First-principles data

Q: What does DFT-PBEsol give for ordered Sn0.2Si0.8C (No. 82)?
A: The transverse speed of sound in a polycrystal is 6.096 km/s and the elastic Debye temperature is 893.0 K.

Q: What does HSE06+D3(BJ) give for ZrSSe (No. 156)?
A: The computed smallest direct gap is 2.067 eV.

Task: estimate the rVV10 result for TaNb3W2C3 (No. 156) (remark: doubtful: it includes the strain energy of another functional's geometry).
Answer: energy of formation -0.35 eV/atom

Q: What does DFT-PBEsol give for Rh2O3(II)-type Ga2O3?
A: The volume is 9.4 Å³/atom.
In experiments on Ga2O3 (C2/m), the volume is 10.44 Å³/atom (273 K, diffraction).